Crystal  Symmetry  Case  Method  Result  lab value
Cu2InAlSe3S  P1, No. 1  -  r²SCAN  V/N 22 Å^3/atom  -
Ga2GeS  I-42d, No. 122  -  the relaxation of a second structure type (r2SCAN)  uncorrected DFT energy gap of the phase isostructural with α-NaFeO2 0.00 eV  -
Ru2MnAl  Fm-3m  -  r²SCAN  μ_0M (r2SCAN) 0.00 T  -
RbCu2S3  Cmcm, No. 63  -  r2SCANh  magnetic moment 0.0 Bohr magnetons per atom  -
CsCl-type PdAl  -  -  r2SCAN+DMFT at 600 K with a fixed double counting, paramagnetic  DMFT bandgap Eg in the PM phase 0.0 eV; DMFT quasiparticle mass enhancement m*/mb 1.00; Sommerfeld coefficient γ per formula unit from DMFT 1.2 mJ/(mol K²); DMFT local moment m_loc on long timescales 0.00 μ_B  -
B6P  R-3m  -  r²SCAN  G 203 GPa; Young's modulus 460 GPa  shear modulus = 205 GPa (polycrystal, derived from nanoindentation modulus and X-ray bulk modulus), Young's modulus = 454 GPa (polycrystal, nanoindentation)
CdInSbTe  R3m, No. 160  -  r2SCAN+rVV10  magnetic moment 0.0 Bohr magnetons per atom  -
CuPt-ordered GaAlAs2  -  -  r2SCAN+rVV10  bulk modulus B 76 GPa  -
SrP  P-62m, No. 189  -  r²SCAN  crystal density 3.46 g/cc; energy relative to competing phases -26 meV/atom; cohesive energy 3.84 eV atom⁻¹  -
Cu6I5Br  Cm, No. 8  -  r2SCAN+rVV10  magnetic moment 0.0 Bohr magnetons per atom  -
Al2SiS  I-42d, No. 122  -  r2SCAN+rVV10  ΔEf -0.4 eV atom⁻¹  -
DyAuGe  P63mc  -  r²SCAN  ΔEf -0.9 eV atom⁻¹  -
Cd2Zn  Fm-3m  -  r²SCAN  V/N 21 Å^3/atom  -
Hf2Co7  Fmmm, No. 69  (001) face  r²SCAN  surface energy per unit area 2.4 J/m^2  -
dimanganese arsenide  P4/nmm, No. 129  -  r²SCAN  V/N 16 Å^3/atom  volume = 14.86 Å³/atom (diffraction)
Sc5SiTe5  C2/m, No. 12  (001) face  r2SCAN+rVV10  electron work function 4.6 eV  -